First-principles data

Measurements on Bi2Te3 (R-3m) find a bulk modulus of 37.4 GPa (at room temperature), a shear modulus of 18 GPa (polycrystal, 300 K, resonant ultrasound) and a Young's modulus of 47 GPa (polycrystal, 300 K, resonant ultrasound). We ran HSE06+D3 on rhombohedral Bi2Te3 (R-3m) and found that its K_HSE06 is 42 GPa, its HSE06 shear modulus G is 26 GPa and its Young's modulus E from the HSE06 hybrid functional is 65 GPa.
Measurements on Mg2O4Si (Fd-3m) find a bulk modulus of 184 GPa (γ (spinel)) and a shear modulus of 119 GPa (γ, ringwoodite, spinel, single crystal, 298 K). Measurements on Mg2O4Si (orthorhombic, Pnma) find a Young's modulus of 201 GPa (polycrystal, 293 K). When Mg2O4Si (Fd-3m) is calculated with HSE06 hybrid DFT, the K_HSE06 is 190 GPa, the HSE06 shear modulus G is 126 GPa and the Young's modulus E from the HSE06 hybrid functional is 310 GPa.